Computed values

| Crystal | Space group | System | Method | Remark | Result | measured |
|---|---|---|---|---|---|---|
| BiTaK2O6 | #123 | - | MACE-MPA-0 (machine-learned potential) | - | lowest q = 0 optical phonon frequency ν_opt (minus sign if imaginary) -154.1 cm^-1 | - |
| Pt3SSe5 | #156 | ε_[11-20] = -1%, uniaxial | rev-vdW-DF2 | - | volume per atom 20.9 Å³/atom | - |
| titanium monosilicide (TiSi) | #65 | - | DFT-r2SCAN | - | lowest q = 0 optical phonon frequency ν_opt (minus sign if imaginary) 146.5 cm^-1 | - |
| Zn2InAl3O8 | Cm | +1% uniaxial strain along [100] | DFT-PBE | - | average electron effective mass 0.28 m_0 | - |
| Ti3ZrSi4 | #25 | - | PET-OMat-S (machine-learned potential) | without LO-TO splitting | highest-frequency Γ mode without LO–TO splitting 386 cm^-1 | - |
| Mg2CaSb2 | #164 | ε_[11-20] = +1%, uniaxial | DFT-PBE | - | volume per atom 29.0 Å³/atom | unstrained Mg2CaSb2 (P-3m1): volume 28.51 Å³/atom (diffraction) |
| Li4Co3AlO8 | R-3m | - | PBE+U | - | volume per atom 8.2 Å³/atom | - |
| MgZr2As3Cl | P4/mmm | - | DFT-PBEsol | - | near-Fermi-level density of states (DOS, window half-width ≈ 0.2 eV) 0.322 states/eV per atom; G_VRH 44.51 GPa; VRH-averaged elastic modulus E 113.9 GPa; C11 142.6 GPa; C12 90.99 GPa; C13 28.24 GPa | - |